Simulation summary

PET-OMAD-S (machine-learned potential) gives rhombohedral lanthanum aluminium oxide (at 3 GPa) a volume per atom of 10.8 Å³/atom. Experimentally, LaAlO3 (R-3c) at ambient pressure has a volume of 10.85 Å³/atom (diffraction). LDA gives SrCu2P2 (I4/mmm) (on the lattice of SrCu2As2) an average DOS within approximately ±0.2 eV of the Fermi level of 0.414 states/eV per atom. GGA-PBEsol predicts that tetragonal AlCoRhHf (No. 99) (remark: doubtful) has a Drude plasma energy ħω_p along the c axis of 2.422 eV. PBE+D3(BJ) gives zinc-blende gallium monophosphide (No. 216) (on the lattice of AlP) a theoretical direct band gap of 1.866 eV. Experimentally, unstrained GaP (zincblende, F-43m) has a smallest direct gap of 2.78 eV (300 K, at zone centre). GGA-PBEsol gives rhombohedral sodium azide (NaN3) (No. 166) an electron effective mass m* of 1.48 m₀. mBJ predicts that trigonal ZnBeSeTe (No. 156) has a theoretical electronic band gap of 2.56 eV. r²SCAN predicts that trigonal Sn2CuAg (No. 164) has an average DOS within approximately ±0.2 eV of the Fermi level of 0.337 states/eV per atom, an average band velocity magnitude at EF of 10.58 10⁵ m/s, a shear modulus (VRH average) of 29.48 GPa, a Young's modulus (Voigt–Reuss–Hill average) of 78.12 GPa, a second-order elastic constant C11 of 112.3 GPa and a second-order elastic constant C12 of 63.99 GPa. PET-OMat-S+D3(BJ) (machine-learned potential) gives cubic caesium potassium antimonide (CsK2Sb) (No. 225) (at 4.5 GPa) a volume per atom of 32.3 Å³/atom. GGA-PBEsol predicts that ceria (ceric oxide) (-1% uniaxial strain along [111]) has a strain-induced change in total energy of 0.742 meV per atom and a σ_uniaxial (tensile > 0) of -1.677 GPa. GGA-PBEsol gives B2AsN (P-4m2) a shear modulus (VRH average) of 175.4 GPa, a Young's modulus (Voigt–Reuss–Hill average) of 409.8 GPa, a frequency of the highest optical mode at Γ in the computed cell of 942.7 cm⁻¹, an excess enthalpy over a mechanical mixture of F-43m BN and F-43m BAs of 715.8 meV per atom, a Voigt-Reuss-Hill Poisson ratio ν_VRH of 0.169 and a longitudinal wave velocity of the polycrystalline aggregate of 9.526 km s⁻¹. GGA-PBEsol gives tetragonal Nb2TaZrN4 (No. 99) a heat of formation of -1.33 eV/atom. GGA-PBEsol gives L21 AlPd2Hf (at 4 GPa) a B0 of 192 GPa. LDA predicts that CuAl2-type dichromium boride has an average DOS within approximately ±0.2 eV of the Fermi level of 0.848 states/eV per atom. GGA-PBEsol gives ZrTaGe2 (P4/mmm) an average DOS within approximately ±0.2 eV of the Fermi level of 0.511 states/eV per atom, an average band velocity magnitude at EF of 4.575 10⁵ m/s, a shear modulus (VRH average) of 60.28 GPa, a Young's modulus (Voigt–Reuss–Hill average) of 158.3 GPa, a second-order elastic constant C11 of 218.5 GPa and a second-order elastic constant C12 of 164.0 GPa. HSE predicts that cubic potassium fluoride (KF) (No. 225) (at 5 GPa) has a theoretical electronic band gap of 9.05 eV. When KF (NaCl structure, Fm-3m) at ambient pressure is measured, the band gap is 11.0 eV (approximate value). GGA-PBEsol predicts that cubic AlCu2Sc (No. 225) has a mass per unit volume of 5.729 g/cm^3, an average nearest-neighbor distance of 2.656 Å, a cell parameter a of 6.133 Å and a mean Al-site bond distance (CN = 8) of 2.656 Å. Measurements on AlCu2Sc (Fm-3m) find a = 6.199 Å. HSE gives rhombohedral ScRbS2 (No. 166) a theoretical electronic band gap of 2.75 eV. WC predicts that tetragonal Ni3Nb (No. 139) (on the lattice of NbGa3) has an average DOS within approximately ±0.2 eV of the Fermi level of 0.657 states/eV per atom, an average band velocity magnitude at EF of 3.090 10⁵ m/s and a max. atomic spin moment ms of 0.000 μB. GGA-PBEsol gives cubic Li2KSb (No. 225) (remark: without LO-TO splitting) a top zone-centre optical mode of 249 cm⁻¹. rev-vdW-DF2 gives D022 tantalum trialuminide (at 9 GPa) an average DOS within approximately ±0.2 eV of the Fermi level of 0.139 states/eV per atom. GGA-PBEsol gives KZnAs (P-6m2) a cell parameter a of 4.187 Å, a c-axis length of 5.141 Å, a mass per unit volume of 3.816 g/cm^3 and an average nearest-neighbor distance of 2.788 Å. HSE gives Cd2STe (P-4m2) a theoretical direct band gap of 1.386 eV. SevenNet-l3i5 (machine-learned potential) gives L21 AlCu2Zr a longitudinal wave velocity of the polycrystalline aggregate of 5.061 km s⁻¹, a polycrystalline transverse sound velocity of 2.045 km s⁻¹ and a Debye temperature derived from elastic moduli of 278.2 K. PBE0@PBE predicts that cubic indium monophosphide (No. 216) (-1.5% uniaxial strain along [001]) has a theoretical direct band gap of 1.943 eV. When unstrained InP (zinc blende, F-43m) is measured, the band gap is 1.34 eV (300 K).